Crystal & Symmetry & System & Method & Result & expt. \\
\hline
rhombohedral As$_2$Mg$_2$Sr$_3$Te$_2$ & R$\bar{3}$m & - & r2SCAN+rVV10 & G 31 GPa; elastic modulus (E) 76 GPa & - \\
rhombohedral Co$_3$S$_2$Sn$_2$ & R$\bar{3}$m & - & r2SCAN & calculated band gap 0.0 eV & band gap 0 eV (metallic, no gap) \\
triclinic AlGa$_3$O$_{16}$Sb$_2$Ta$_2$ & P1 & - & r2SCAN & magnetization M 0.0 Bohr magnetons per atom & - \\
half-Heusler FeSbTi & - & compare: mixture & PBEsol against the same mixture relaxed again & PBEsol decomposition energy ΔE$_{decomp}$ (compound minus competing-phase mixture) -62 meV atom⁻¹ & - \\
rhombohedral As$_2$BaPb$_2$ & R$\bar{3}$m & - & vdW-DF3-opt2 & magnetization M 0.0 Bohr magnetons per atom & - \\
tetragonal CNNbSr & P4/nmm & - & r2SCAN & magnetization M 0.0 Bohr magnetons per atom & - \\
orthorhombic K$_2$Mg$_6$NaO$_{12}$RbSn$_2$ & Cmcm & - & HSE06 & calculated band gap 5.1 eV & - \\
tetragonal Hf$_3$SSb & P4/nmm & (001)-oriented surface & r2SCAN+D4 & surface formation energy 0.3 J m-2 & - \\